- Lu2ScIr2 in R-3: r²SCAN calculated VBM–CBM gap 0.0 eV
- TlCuO2 in Cmcm: r2SCAN+rVV10 volumetric mass density 7.72 g/cm^3, E_compound − E_competing phases 117 meV/atom, cohesive energy Ec 3.73 eV per atom
- Li3In2AlSn3 in P3m1: r²SCAN volumetric mass density 4.85 g/cm^3, E_compound − E_competing phases 7 meV/atom, cohesive energy Ec 2.82 eV per atom
- K4O(O2) in C2/m: r²SCAN magnetization M 0.0 Bohr magnetons per atom
- cubic perovskite SrTaO3 in Pm-3m: HSE06 volumetric mass density 8.06 g/cm^3, E_compound − E_competing phases 108 meV/atom
- CuAu in Imma: PBE volumetric mass density 14.40 g/cm^3, E_compound − E_competing phases -18 meV/atom, cohesive energy Ec 3.33 eV per atom, DOS(EF) 0.27 per eV per atom [experiment: CuAu (tetra-auricupride, P4/mmm): density 15.03 g/cm³]
- V2O5 in Ima2: r2SCAN+rVV10 V/N 13 A^3/atom [experiment: V2O5 (Pmmn): volume 12.65 Å³/atom (diffraction)]
- FeBe4Ga in F-43m: r²SCAN maximum local magnetic moment 1.88 μB, μ_0M_s 0.00 T, absolute DOS spin polarization at EF 0.0 %, energy change from FM to the most stable non-FM ordering -156 meV per magnetic atom
- PbSb2O6-type MnSb2O6: r²SCAN magnetic polarization (J = μ_0M) from r2SCAN 0.00 T
- CdGaBO4 in I-4: r²SCAN volumetric mass density 5.19 g/cm^3
- LiMo3Se3 in P6_3/m: HSE06 calculated VBM–CBM gap 0.0 eV
- Rh7B2 in C2/m: r²SCAN maximum local magnetic moment 0.77 μB, μ_0M_s 0.34 T, absolute DOS spin polarization at EF 11 %, energy change from FM to the most stable non-FM ordering 3 meV per magnetic atom
- K2BiNbO6 in Ima2: evGW0 calculated VBM–CBM gap 1.0 eV
- Fe3Si2Te6 in P-31c: r²SCAN (remark: the magnetic order is undecided) magnetization M 0.4 Bohr magnetons per atom
- VMnSi4 in P4/mmm: PBE magnetization M 0.0 Bohr magnetons per atom
- Rb13Fe4O17 in P1: r2SCAN+U (remark: the magnetic order is undecided) maximum local magnetic moment 2.34 μB, μ_0M_s 0.08 T, energy change from FM to the most stable non-FM ordering -1 meV per magnetic atom
- TaMnFe in Cmcm: r²SCAN volumetric mass density 11.95 g/cm^3, cohesive energy Ec 5.36 eV per atom, DOS(EF) 0.89 per eV per atom
- Gd2Pt2Pb in P4/mbm: r²SCAN ΔHf -1.1 eV per atom
- Ta2CN in R-3m: r²SCAN ΔHf -0.9 eV per atom
- SrV2O6 in C2/m: r2SCAN+rVV10 rigidity modulus 21 GPa, Young modulus 53 GPa
- UAu2Al2 in P4/nmm: r²SCAN ΔHf -0.5 eV per atom
- K3AuGe4 in Pmmn: HSE06 calculated VBM–CBM gap 1.2 eV
- PbThO3 in P2_1/m: HSE06 calculated VBM–CBM gap 3.7 eV
- Cs2AgScF6 in Fm-3m: PBE0 ΔHf -3.1 eV per atom